{"compound": "trigonal CoFe", "space_group": "P-3m1", "system": "-1.5% biaxial strain in the (10-10) plane", "experiment": "unstrained CoFe (Pm-3m): volume 11.66 Å³/atom (diffraction)", "method": "MACE-MPA-0 (machine-learned potential)", "volume [Å³ per atom]": 11.6}
{"compound": "orthorhombic InAl3P2As2", "space_group": "Pmm2", "system": "at 0.5 GPa", "method": "PET-OMAD-S (machine-learned potential)", "volume [Å³ per atom]": 22.6}
{"compound": "InAl3C3", "space_group": "P-6m2", "system": "-1.5% uniaxial strain along [1-100]", "method": "DFT-PBEsol", "volume [Å³ per atom]": 13.5}
{"compound": "1T-TiSe2", "space_group": "P-3m1", "experiment": "volume 21.80 Å³/atom (diffraction)", "method": "DFT (LDA)", "volume [Å³ per atom]": 19.8}
{"compound": "tetragonal Li2PbSrH6", "space_group": "P4/mmm", "method": "DFT-PBE", "volume [Å³ per atom]": 11.0}
{"compound": "rhombohedral Ba2LaSbO6", "space_group": "R-3", "method": "MACE-MPA-0 (machine-learned potential)", "volume [Å³ per atom]": 16.6}
{"compound": "B2 CsCl", "experiment": "volume 35.04 Å³/atom (diffraction)", "method": "PET-MAD-S 1.6+D3(BJ) (machine-learned potential)", "volume [Å³ per atom]": 34.7}
{"compound": "zinc-blende Si0.5Ge0.5", "system": "+3.6% biaxial strain in the (110) plane", "method": "GFN1-xTB (tight binding)", "volume [Å³ per atom]": 24.4}
{"compound": "RuCu2", "space_group": "I4/mmm", "method": "SevenNet-0 (machine-learned potential)", "volume [Å³ per atom]": 12.7}
{"compound": "orthorhombic ZrTaNbN3", "space_group": "Imm2", "system": "+1.2% biaxial strain in the (001) plane", "method": "DFT (LDA)", "volume [Å³ per atom]": 10.9}
{"compound": "TiO2", "space_group": "P3121", "experiment": "TiO2 (P42/mnm): volume 10.40 Å³/atom (diffraction)", "method": "Buckingham (force field)", "volume [Å³ per atom]": 21.4}
{"compound": "tetragonal Sr2ZrSnO6", "space_group": "P4/mmm", "system": "at 6 GPa", "method": "PET-OMat-S (machine-learned potential)", "volume [Å³ per atom]": 13.7}
{"compound": "AgSn3", "space_group": "Pm-3m", "method": "DFT-r2SCAN", "volume [Å³ per atom]": 24.8}
{"compound": "α-Sc", "experiment": "volume 24.81 Å³/atom (diffraction)", "method": "MACE-MPA-0 (machine-learned potential)", "volume [Å³ per atom]": 24.3}
{"compound": "rhombohedral GaAlPSb", "space_group": "R3m", "system": "-1% biaxial strain in the (0001) plane", "method": "DFT-PBE", "volume [Å³ per atom]": 24.7}
{"compound": "La4Zr3O12", "space_group": "R-3", "system": "+1% biaxial strain in the (0001) plane", "method": "DFT-PBEsol", "volume [Å³ per atom]": 13.6}
{"compound": "hexagonal Pd6GeSi2", "space_group": "P-62m", "system": "+0.5% uniaxial strain along [11-20]", "method": "DFT-r2SCAN", "volume [Å³ per atom]": 14.5}
{"compound": "trigonal SnGe6C", "space_group": "P3m1", "method": "PET-OMat-S (machine-learned potential)", "volume [Å³ per atom]": 21.9}
{"compound": "monoclinic Pt7Ni", "space_group": "P2/m", "system": "+2% biaxial strain in the (001) plane", "method": "MACE-MPA-0 (machine-learned potential)", "volume [Å³ per atom]": 15.5}
{"compound": "AgF", "space_group": "Pm-3m", "system": "-2% biaxial strain in the (001) plane", "experiment": "unstrained AgF (Fm-3m): volume 14.89 Å³/atom (diffraction)", "method": "DFT-PBEsol", "volume [Å³ per atom]": 12.7}
{"compound": "orthorhombic ordered Sn0.5Ge0.5O2", "space_group": "Pmn21", "system": "-2% uniaxial strain along [100]", "method": "DFT-PBEsol", "volume [Å³ per atom]": 10.7}
{"compound": "Ga3AlAs4", "space_group": "R3m", "system": "+4.5% uniaxial strain along [1-100]", "method": "GFN1-xTB (tight binding)", "volume [Å³ per atom]": 23.9}
{"compound": "B2 MgAg", "space_group": "Pm-3m", "experiment": "volume 16.85 Å³/atom (diffraction)", "method": "vdW-DF-C09", "volume [Å³ per atom]": 17.8}
{"compound": "TiMo3Fe8", "space_group": "P3m1", "method": "EAM (force field)", "volume [Å³ per atom]": 13.2}
{"compound": "CoSe", "space_group": "P63/mmc", "system": "-1.2% uniaxial strain along [0001]", "experiment": "unstrained CoSe (P63/mmc): volume 15.12 Å³/atom (diffraction)", "method": "DFT-PBEsol", "volume [Å³ per atom]": 13.9}
{"compound": "tetragonal VOCl3", "space_group": "P42/mnm", "system": "at 1.5 GPa", "method": "rev-vdW-DF2", "volume [Å³ per atom]": 18.9}
{"compound": "rhombohedral ordered InTe0.5Se0.5", "space_group": "R3m", "method": "PBE+D3(BJ)", "volume [Å³ per atom]": 32.1}
{"compound": "FeNi2Zn", "space_group": "Pmmm", "method": "optB88-vdW", "volume [Å³ per atom]": 11.5}
{"compound": "CdI2-type HfSe2", "system": "at 2 GPa", "method": "r2SCAN+rVV10", "volume [Å³ per atom]": 23.9}
{"compound": "trigonal ZrTiS3Se", "space_group": "P3m1", "system": "+2% uniaxial strain along [11-20]", "method": "r2SCAN+D3(BJ)", "volume [Å³ per atom]": 21.8}
{"compound": "MoPt2", "space_group": "Immm", "system": "-1.2% biaxial strain in the (001) plane", "experiment": "unstrained MoPt2 (Immm): volume 14.77 Å³/atom (diffraction)", "method": "PET-OMAD-S (machine-learned potential)", "volume [Å³ per atom]": 14.6}
{"compound": "CoCu", "space_group": "Pmmn", "method": "PET-OMat-S (machine-learned potential)", "volume [Å³ per atom]": 11.3}